Simulation summary

Mg5Se4S (R-3m) by r²SCAN+rVV10 → calculated E_g^dir 3.27 eV
Sr2Ge2Se5 (P2_1/c) by hybrid DFT (HSE06) → calculated E_g^dir 2.15 eV, calculated E_g (with SOC) 2.13 eV
MgSb2(PO4)2(OH)2 (P1) by hybrid DFT (HSE06) → calculated E_g^dir 4.89 eV
Sr3SbN (P6_3/mmc) by hybrid DFT (HSE06) → calculated E_g^dir 1.45 eV, calculated E_g (with SOC) 1.39 eV [measured: Sr3SbN (Pm-3m): band gap 1.15 eV (powder, diffuse reflectance)]
CaSnF6 (R-3) by hybrid DFT (HSE06) → calculated E_g^dir 8.15 eV
zircon-type ScPO4 by hybrid DFT (HSE06) → calculated E_g^dir 6.99 eV
Ag4HfTe4 (I-42m) by hybrid DFT (HSE06) → calculated E_g^dir 2.52 eV
MgBe2Se3 (Cc) by hybrid DFT (HSE06) → calculated E_g^dir 3.83 eV